Computed values

Compound & Symmetry & Case & Functional & Remark & Result & experimental value \\
\hline
ordered Cs₀.₈₇₅K₀.₁₂₅F & #225 & - & r2SCAN meta-GGA & - & mean electron effective mass 0.43 m_e & - \\
HfC & - & (110) film, about 10 Å thick & RPBE & - & density of states at the Fermi level 0.320 states/eV per atom & - \\
TaSiC2 & P63mc & (11-20) surface, 4.8 Å film & DFT (PBEsol) & - & surface energy 2.01 J/m2 & - \\
Ta2CuAl & Pmmm & neutral Ta-on-Cu antisite, 32-atom cell & DFT (PBEsol) & - & density of states within about 0.4 eV of the Fermi level 0.572 states/eV per atom & - \\
Na3Cl2I & P-3m1 & S substituting for I, under +2.4% of biaxial strain in the (0001) plane (on the ordered crystal's own axes), 1 in 4 & DFT (PBE) & - & lattice constant a 4.328 Å; lattice constant c 10.04 Å; mean distance from the doped site to its 6 nearest neighbours 3.002 Å; change in volume per atom -1.023 % & - \\
TaSi2C3 & P3m1 & (11-20) surface, 9.5 Å film & DFT (PBEsol) & - & surface energy 2.23 J/m2 & - \\
CaZn₂AsSb & #156 & - & WC & - & density of states within about 0.4 eV of the Fermi level 0.042 states/eV per atom & - \\
Al₇P₂As₅ & #160 & magnesium on the aluminum site (Mg_Al) (site 1 of 7), on 1 of 21 sublattice sites & DFT (PBE) & - & substitution energy 0.84 eV & - \\
ordered In₀.₅Ga₀.₅P₀.₅As₀.₅ & #1 & sulfur on the arsenic site (S_As) (site 3 of 3), on 1 of 6 sublattice sites & DFT (PBEsol) & - & lattice constant a 4.099 Å; lattice constant b 6.700 Å; lattice constant c 10.67 Å; mean distance from the doped site to its 4 nearest neighbours 2.560 Å; change in volume per atom -0.194 % & - \\
ordered Si₀.₁₂₅Ge₀.₈₇₅ & #35 & manganese on the germanium site (Mn_Ge) (site 4 of 4), 1-in-28 doping, with -1% equibiaxial strain parallel to (110) & HSEsol & doubtful: the moment doesn't fit the electron count, so bands are partly filled on this k-mesh & calculated gap between filled and empty levels 0.000 eV; net spin moment of the cell 3.745 μB; largest spin moment on one atom 3.935 μB & - \\
VPt₂Si₃ & #26 & neutral missing platinum atom (Va_Pt) (next to 2 Pt, 5 Si and 3 V), supercell size: 24 atoms & DFT-LDA & - & mean outward shift of the defect site's first shell of neighbours -0.059 Å; largest shift of a host atom 0.182 Å & - \\
M'-YTaO4 & P2/c & (010) surface, 16.6 Å film & DFT (PBE) & - & surface energy 0.58 J/m2 & - \\
silicon carbide (SiC) & #156 & aluminum on the silicon site (Al_Si) (site 2 of 5), on 1 of 20 sublattice sites & MACE-MPA-0 (machine-learned potential) & - & substitution energy 0.63 eV & - \\
ordered Mg₀.₅Cd₀.₅Te & #156 & arsenic on the tellurium site (As_Te) (next to 3 Cd and 1 Mg), on 1 of 18 sublattice sites & HSEsol & doubtful: the run may have ended in a false, metastable or unconverged electronic or spin state & calculated widest gap near the Fermi level 1.744 eV; calculated gap between filled and empty levels 0.000 eV; largest spin moment on one atom 0.146 μB & - \\
TiMoSi₂ & #31 & (100) slab, 7.9 Å thick film & DFT (PBE) & - & density of states within about 0.2 eV of the Fermi level 0.732 states/eV per atom & - \\
ScAlO3 & R-3 & (11-20) surface, 10.2 Å film & rigid-ion Morse (force field) & - & surface energy 2.07 J/m2 & - \\
TiO2 & Pnma & (010) surface, 3.8 Å film & HSE03 & - & ionization energy 8.74 eV & TiO2 (anatase, I41/amd): ionisation energy = 7.3 eV (valence band maximum relative to vacuum) \\
β-pentalithium aluminate & - & (010) slab, 12.8 Å thick film & WC & - & calculated smallest direct gap 3.336 eV & - \\
SnGe₂ & #156 & - & r2SCAN meta-GGA & - & lattice constant a 4.234 Å; lattice constant c 10.38 Å & - \\
stishovite (SiO2) & P42/mnm & (001) surface, 6.7 Å film & DFT-LDA & - & calculated band gap 2.49 eV & bulk SiO2 (P42/mnm): optical gap = 8.75 eV (single crystal, 290 K, optical absorption threshold) \\
GeSi₂ & #15 & (001) slab, H-terminated 12.9 Å slab & AM05 & - & ionization energy 4.30 eV & - \\
ordered MoTe₁.₅Se₀.₅ & - & 2D form & DFT (PBE) & doubtful & work function 4.39 eV & - \\
Be4CuZn & F-43m & - & DFT (PBEsol) & - & density of states within about 0.4 eV of the Fermi level 0.158 states/eV per atom & - \\
orthorhombic barium chloride & #62 & (010) slab, 9.4 Å thick film & HSE06@PBE & - & electron affinity 1.40 eV & - \\
alpha-germanium selenide & #62 & - & rev-vdW-DF2 & - & volume 23.4 Å³/atom & volume = 22.91 Å³/atom (diffraction) \\
cadmium germanium nitride (CdGeN₂) & #156 & (112̄0) slab, 9.8 Å thick film & WC & - & electron affinity 4.79 eV & - \\
ZrSi2 & Cmcm & (001) surface, 3.7 Å film & DFT (PBE) & - & surface energy 1.55 J/m2 & - \\
skippenite (Bi₂Se₂Te) & - & 2D form, 2L & PET-MAD-S 1.6+D3(BJ) (machine-learned potential) & - & cleavage energy 0.35 J/m2 & - \\
boron phosphide (BP) & #194 & 2D form, 3L & r²SCAN+rVV10 & - & mean electron effective mass 0.06 m_e & - \\
ordered Hg₀.₂₅Cd₀.₅Zn₀.₂₅O & #156 & (112̄0) slab, 3.5 Å thick film & DFT (PBEsol) & - & ionization energy 5.50 eV & - \\
ordered Cd₀.₅Mg₀.₃₇₅Hg₀.₁₂₅S₀.₅Se₀.₅ & #156 & - & DFT (PBEsol) & - & volume 25.7 Å³/atom & - \\
ordered Ge₀.₉Si₀.₁ & #160 & phosphorus on the germanium site (P_Ge) (site 8 of 9), 11.1% P doping & DFT-LDA & - & lattice constant a 3.992 Å; lattice constant c 47.09 Å; mean distance from the doped site to its 4 nearest neighbours 2.360 Å; change in volume per atom -1.012 % & - \\